DFT results

Calculations on a neutral Cu interstitial defect in Al2NP (P-4m2) (32 atoms/cell) with rMS-RPBEl yield an electronic density of states near the Fermi level (within about 0.4 eV) of 0.070 states/eV per atom.
Calculations on a neutral Ti vacancy (site 1 of 6) in Ti6Cr2C3N5 (P1) (32-atom cell, from the pure elements) with MACE-MPA-0 (machine-learned potential) yield a defect formation energy of 5.13 eV.
With HSE12, we obtain for LaFeF6(001) (Fm-3m) (12.8 Å thick layer) an ionization potential (IP) of 9.74 eV.
Calculations on a neutral Sb vacancy (5-fold site) in Ba2Cu4SnSb3 (P-4m2) (30 atoms/cell) with r2SCAN+SOC yield an electronic density of states near the Fermi level (within about 0.4 eV) of 0.351 states/eV per atom.
With MACE-MPA-0 (machine-learned potential), we obtain for a neutral Na antisite on the Hg site in NaHgF3 (R3c) (pure-element reservoirs, 40-atom supercell) a defect formation energy of -2.40 eV.
Calculations on a slab cut parallel to the (0001) plane of Fe7Ni2 (parent-cubic {111} orientation, thickness of about 7 Å, with replacement of the outermost iron by manganese) with DFT-PBEsol yield an electronic density of states near the Fermi level (within about 0.2 eV) of 1.359 states/eV per atom, a spin polarization near EF of -54.84 % and a highest spin magnetic moment among all atomic sites of 3.884 Bohr magnetons.
With DFT (r2SCAN), we obtain for Fe substituting for Si in monoclinic Cu2SiS3 (Cc) (1 in 6) a lattice parameter a of 6.323 angstrom, a length of lattice vector b of 11.10 angstrom, a unit-cell parameter c of 6.322 angstrom, an avg. dopant–NN distance (4 neighbors) of 2.266 angstrom and a relative change in volume per atom of 0.578 %.
Calculations on Sc3Rh2Pt (P4/mmm) with SevenNet-0 (machine-learned potential) yield an E_form of -1.13 eV atom⁻¹.
With hybrid DFT (HSE06), we obtain for ScBiO3 (P21/c) a volume of 14.1 Å³/atom. In the lab, ScBiO3 (C2) shows a volume of 13.73 Å³/atom (diffraction).
Calculations on a neutral Zr vacancy (site 4 of 5) in ScZr12Al3 (P4/mmm) (32 atoms/cell) with r2SCAN+rVV10+SOC yield an electronic density of states near the Fermi level (within about 0.4 eV) of 1.001 states/eV per atom.
With hybrid DFT (HSE06), we obtain for Hf4GeC2P(11-20) (P-6m2) (6.6 Å thick layer) a calculated band gap of 0.00 eV.
Calculations on RbO2F2(100) (C2/m) (6.7 Å thick layer) with DFT (LDA) (remark: doubtful: it includes the strain energy of another functional's geometry) yield a surface energy γ of 0.04 J/m2.
Calculations on Ti6Ga2As (P-62m) with hybrid DFT (HSE06) (remark: doubtful: it includes the strain energy of another functional's geometry) yield an E_form of -0.62 eV atom⁻¹.
With DFT-PBEsol, we obtain for a substitutional Bi impurity at the Sb site in AuSb (R-3m) (1-in-14 replacement) an energy of substitution of 0.09 eV.
With HSE06+D3, we obtain for a sheet of Sb6SeTe8 (C2/m) (2 layers) a calculated band gap of 0.74 eV.
Calculations on a substitutional Ge impurity at the P site (site 4 of 6) in AlB2P3 (P3m1) (1-in-18 replacement) with DFT (r2SCAN) yield an energy of substitution of 2.06 eV.